Computed values

| formula | space group | system | functional | remark | result | measured |
|---|---|---|---|---|---|---|
| gallium aluminum arsenide Ga2AlAs3 | No. 157 | - | HISS | - | calculated smallest direct gap 1.849 eV | - |
| Mg2Sn2GeO8 | C2 | - | SevenNet-l3i5 (machine-learned potential) | - | formation energy -1.93 eV/atom | - |
| YAgS2 | P3m1 | - | TASK | - | calculated Eg 3.15 eV | - |
| lithium copper titanium telluride LiCu3TiTe4 | No. 215 | +4.5% biaxial (111) strain at constant perpendicular cell length | HSE06 | - | lowest zone-center optical phonon frequency (negative if imaginary) 57.85 1/cm | - |
| ZnNa2SiS2Se2 | No. 42 | under biaxial strain of +1.2% in the (010) plane | PBEsol | - | volume 24.4 Å³/atom | - |
| indium silicide In2Si | No. 140 | - | r²SCAN | - | formation energy 0.28 eV/atom | - |
| niobium titanium carbide Nb3TiC4 | No. 65 | - | r²SCAN | - | formation energy -0.80 eV/atom | - |
| barium titanium phosphide BaTiP2 | No. 166 | - | PBEsol | - | lowest zone-center optical phonon frequency (negative if imaginary) 113.8 1/cm | - |
| Al2Ga3P3Sb2 | No. 44 | - | r²SCAN | - | me* 0.34 m0 | - |
| lanthanum rhodium phosphide LaRhP | No. 109 | - | optB88-vdW | - | volume 20.9 Å³/atom | - |
| Co-Ir-Ni compound Co5IrNi3 | No. 157 | - | PBEsol+SOC | - | mean density of states in a window of roughly ±0.2 eV centred on EF 1.195 states/eV per atom; maximum spin magnetic moment on a single atom 1.708 μ_B; magnitude of the largest atomic orbital magnetic moment 0.133 μ_B | - |
| Cd4MnSe2Te3 | Imm2 | - | r²SCAN0 | not the ground state | volume 31.8 Å³/atom | - |
| C11b molybdenum digermanide | - | - | BEEF-vdW | - | mean density of states in a window of roughly ±0.2 eV centred on EF 0.248 states/eV per atom; average Fermi velocity 3.786 10⁵ m/s | - |
| CuSiPS | R3m | - | AM05 | - | calculated Eg 0.17 eV | - |
| Cr3Si (trichromium silicide) | No. 223 | under biaxial strain of -1% in the (111) plane | LDA | - | calculated Eg 0.00 eV | unstrained Cr3Si (A15, Pm-3n): band gap = 0 eV (metallic, no gap) |
| InNbO4 | Pnc2 | - | DD-PBE0 | - | calculated Eg 5.23 eV | - |
| VSr3PO8 | No. 160 | at p = 2.5 GPa | PBEsol | - | volume 12.9 Å³/atom | - |
| CuBC4N4 (copper(I) tetracyanoborate) | No. 215 | -2.4% biaxial (001) strain at constant perpendicular cell length | PBEsol | - | calculated Eg 3.41 eV | - |
| 2H-copper aluminum oxide | - | [1-100] axis strained uniaxially by -4.5% | r²SCAN | without LO-TO splitting | ω_max(Γ) 889 1/cm | unstrained CuAlO2 (delafossite 3R, R-3m): highest zone-centre phonon = 773 cm⁻¹ (powder, 300 K, Raman spectroscopy) |
| lanthanum scandium indium nitride La5ScIn2N2 | No. 139 | - | PBEsol | - | incompressibility 76 GPa | - |
| ordered Cs0.25K0.75H | No. 139 | under biaxial strain of +0.8% in the (001) plane | PBEsol | - | volume 24.9 Å³/atom | - |
| In (indium) | No. 223 | - | PET-OMat-S (machine-learned potential) | - | volume 28.2 Å³/atom | In (I4/mmm): volume = 25.49 Å³/atom (diffraction) |
| ordered Ba0.5Sr0.5Ga2 | No. 216 | - | MS-PBEl | - | volume 23.9 Å³/atom | - |
| Zn6S3Se2Te | No. 156 | under biaxial strain of +1.5% in the (0001) plane | HSE06 | without LO-TO splitting | ω_max(Γ) 326 1/cm | - |